Computed values

As measured, CoF2 (P42/mnm) has a shear modulus of 39.2 GPa (single crystal, Voigt-Reuss-Hill average of measured single-crystal constants), an ordered moment of 2.57 μB (for Co, at a low temperature) and a longitudinal speed of sound of 5.438 km/s (rutile, 298 K, isotropic Hill average from single-crystal elastic constants, resonance). According to DFT-PBE, rutile-type CoF2 has a shear modulus (Hill average) of 33.13 GPa, a Young's modulus (Hill average) of 89.80 GPa, a largest spin moment on one atom of 2.590 μB and a longitudinal speed of sound in a polycrystal of 5.755 km/s.